crystal, space group, case, expt., functional, remark, result
zircon-type LuPO4, I41/amd, "yttrium dopant on a lutetium site (YLu), 1 out of 6", -, MACE-MPA-0 (machine-learned potential), -, substitution energy 0.2 eV
BiSb3Se6, -, "neutral bismuth antisite on the antimony site (BiSb) (site 1 of 3) in a sheet, calculated in a cell of 20 atoms", -, DFT (PBEsol), -, ionization potential (IP) 5.5 eV
rhombohedral RbO3Cl, R3m, "neutral vacancy on the rubidium sublattice (VRb), calculated in a cell of 35 atoms", -, r2SCAN meta-GGA, -, total magnetic moment per cell 1 μB; maximum site-projected spin moment 0.038 μB
tetragonal BiOBr, -, "2D slab, 1L", -, optB86b-vdW, -, electron affinity (EA) 4.9 eV
monoclinic NbTaO5, P21/m, "neutral vacancy on the oxygen sublattice (VO) (site 3 of 4), calculated in a cell of 28 atoms", -, HSE06@PBE, -, theoretical widest DOS gap near the Fermi level E_F 2.481 eV; theoretical HOMO-LUMO gap 1.072 eV
hcp Zr, -, "(11-20) surface, 4.8 Å thick layer", "Zr (α (hcp), P63/mmc): mean surface energy = 1.9 J/m²", r2SCAN meta-GGA, -, E_surf 1.8 J m-2
C40 TaGe2, -, "(0001) surface, 9.0 Å thick layer", "bulk TaGe2 (C40, P6222): band gap = 0 eV (a metal, no gap)", rVV10, -, theoretical electronic band gap 0.0 eV
hexagonal MoHfN2, P-6m2, -, -, PET-OMat-S (machine-learned potential), -, enthalpy of formation -1.0 eV/atom
GaAl3SbAs3, Amm2, -, -, r2SCAN meta-GGA, -, hole effective mass (harmonic mean over directions) 0.218 m_e; energy relative to the composition-weighted average of GaAl3As4 and GaAl3Sb4 in their Amm2 forms 46.28 meV/atom
cubic AlP, -, -, smallest direct gap = 3.62 eV, DFT (PBE), -, theoretical minimum direct energy gap 3.262 eV
trigonal ordered Cd0.5Mg0.5S, P3m1, "neutral vacancy on the sulfur sublattice (VS) (next to 3 Cd and 1 Mg), calculated in a cell of 36 atoms", -, PBE+D3(BJ), -, theoretical widest DOS gap near the Fermi level E_F 1.894 eV; theoretical HOMO-LUMO gap 1.894 eV
TaNb3, Fm-3m, -, -, PET-OMAD-S (machine-learned potential), -, Voigt–Reuss–Hill shear modulus 20.84 GPa; E_Hill 59.81 GPa; maximum phonon frequency at Γ (simulation cell) 206.1 cm-1; mixing energy relative to Ta and Nb in the Im-3m structure 4.155 meV/atom
monoclinic ordered Ga1.5Al0.5AsBi, Pm, -, -, PET-OMat-S (machine-learned potential), -, Voigt–Reuss–Hill shear modulus 25.44 GPa; E_Hill 64.37 GPa
MoTa, -, "(100)-oriented film, about 10 Å thick, with niobium in place of the outermost tantalum", -, vdW-DF-cx, -, electronic DOS in a window of about ±0.2 eV centered on the Fermi energy 1.329 states/eV per atom
monoclinic InScSi2O7, C2, "neutral vacancy on the silicon sublattice (VSi), calculated in a cell of 33 atoms", -, HSEsol, -, theoretical widest DOS gap near the Fermi level E_F 2.321 eV; theoretical HOMO-LUMO gap 1.758 eV; total magnetic moment per cell 4 μB; maximum site-projected spin moment 1.026 μB
ordered GeS0.5Se0.5, -, "aluminum dopant on a germanium site (AlGe) (next to 2 S and 1 Se) in a sheet, doped with 6.25% aluminum", -, DFT (PBE), doubtful, electron work function 4.0 eV
monoclinic ordered PbS0.5Se0.5, C2/m, "(010) surface, 10.5 Å thick layer", -, DFT (PBE), -, electron work function 4.3 eV
w-BN, P63mc, "carbon dopant on a nitrogen site (CN), 1 out of 18", -, DFT (PBEsol), -, substitution energy 4.7 eV
tetragonal ordered HfGe0.5Si0.5O4, I-4, "nitrogen dopant on an oxygen site (NO) (next to 1 Ge), doped with 12.5% nitrogen", -, r2SCAN meta-GGA, -, total magnetic moment per cell 1 μB; maximum site-projected spin moment 0.579 μB
triclinic Al8C3Si3, P1, "neutral vacancy on the carbon sublattice (VC) (site 3 of 3), calculated in a cell of 28 atoms", -, rev-vdW-DF2, -, electronic DOS in a window of about ±0.4 eV centered on the Fermi energy 0.263 states/eV per atom
SnSeTe, -, "arsenic dopant on a selenium site (AsSe) in a sheet, doped with 14.3% arsenic", -, PW91, doubtful, electron work function 5.0 eV
orthorhombic VSrKO4, Pnma, "lead dopant on a strontium site (Pb_Sr), 1 out of 4", -, DFT (PBE), -, substitution energy 4.2 eV
monoclinic ordered Hf0.5Ti0.5Cl4, P2, -, -, PBE+D3(BJ), -, Hf–neighbour distance averaged over the 6 closest atoms 2.478 Å; Ti–neighbour distance averaged over the 6 closest atoms 2.382 Å
rhombohedral BiNaS2, R-3m, "(11-20) surface, 6.1 Å thick layer", "BiNaS2 (alloy, Fm-3m): band gap = 1.4 eV (nanostructure, optical absorption)", DFT-LDA, -, theoretical electronic band gap 0.3 eV